r²SCAN predicts that SrPd2Bi in #33 has an energy of formation of -0.68 eV/atom.
r2SCAN+rVV10 predicts that Rb3UPu2Se6 in #12 has a magnetisation of 0.40 T.
r²SCAN predicts that CuAmOS in #129 has a reflectance (450 nm) of 27 %, a reflectance (550 nm) of 23 %, a reflectance (633 nm) of 21 % and a reflectance (650 nm) of 20 %.
r²SCAN predicts that ordered SrIn0.5Al1.5 in #8 has a mean Bader charge (Sr) of 1.28 e, a mean Bader charge (In) of -1.21 e and a mean Bader charge (Al) of -0.45 e.
r2SCAN+rVV10 shifted to the HSE06 gap gives K2Cd2Te2Se in #12 a refractive index at 589 nm (at 15° from c) of 2.53, a refractive index at 589 nm (along b) of 2.71 and a refractive index at 589 nm (at 17° from a) of 2.71.
r²SCAN predicts that Sc2IrGe3 in #8 has an electrons per atom (filled shells, Ge 4p) of 2.9 and a band centre from the Fermi level (filled shells, Ge 4p) of -3.84 eV.
r²SCAN gives ScMg4Ag5 in P4/mmm a wavelength (dip in reflectance) of 560 nm and a reflectance (dip in reflectance) of 62 %.
r²SCAN gives RbAl(SeO3)(SeO4) in #166 an electrons per atom (filled shells, O 2p) of 4.9 and a band centre from the valence band top (filled shells, O 2p) of -2.71 eV.
r²SCAN predicts that Na5Ho4Si4O16F in I-4 has a nearest neighbours (Si–O) of 1.62 Å, a nearest neighbours (Ho–O) of 2.24 Å, a nearest neighbours (Na–O) of 2.32 Å and a nearest neighbours (Ho–F) of 2.48 Å.
r²SCAN gives Mg5Ga2Al in P63/mmc a unscreened plasma energy of free electrons of 4.82 eV, a least unscreened plasma energy over polarisations of 3.88 eV, a lowest plasmon of 12.34 eV, a plasmonic quality −ε1/ε2 at 633 nm of 0.27, a sunlight absorbed by an opaque piece of 28 % and a daylight through a 10 nm film of 9 %.
r²SCAN gives Fe5Zn3 in #65 a bulk modulus of 144 GPa.
HSE predicts that ordered Zr0.5Ti0.5O2 in #1 has a calculated band gap of 4.41 eV. In experiments on Zr0.5Ti0.5O2 (alloy, Pbcn), the band gap is 3.65 eV (diffuse reflectance at room temperature).
r²SCAN gives Sc6Cu5 in #71 an energy of formation of -0.19 eV/atom.
r²SCAN gives Sc2CoIr3Si4 in P-4m2 an electrons per atom (filled shells, Si 3p) of 2.9 and a band centre from the Fermi level (filled shells, Si 3p) of -4.37 eV.
r²SCAN gives ScMgZr2 in P4/mmm an interband ε2 (0.5 eV) of 70, an interband ε2 (0.75 eV) of 34, an interband ε2 (1 eV) of 26, an interband ε2 (1.25 eV) of 27, an interband ε2 (1.5 eV) of 29 and an interband ε2 (2 eV) of 24.
r²SCAN predicts that LiGaSeS in Cc has a shear modulus of 21.8 GPa, a Young's modulus of 56.1 GPa, a Poisson ratio of 0.29, a density of 3.61 g/cm³, a hydrostatic bulk modulus of 43.6 GPa and a universal anisotropy index of 1.2.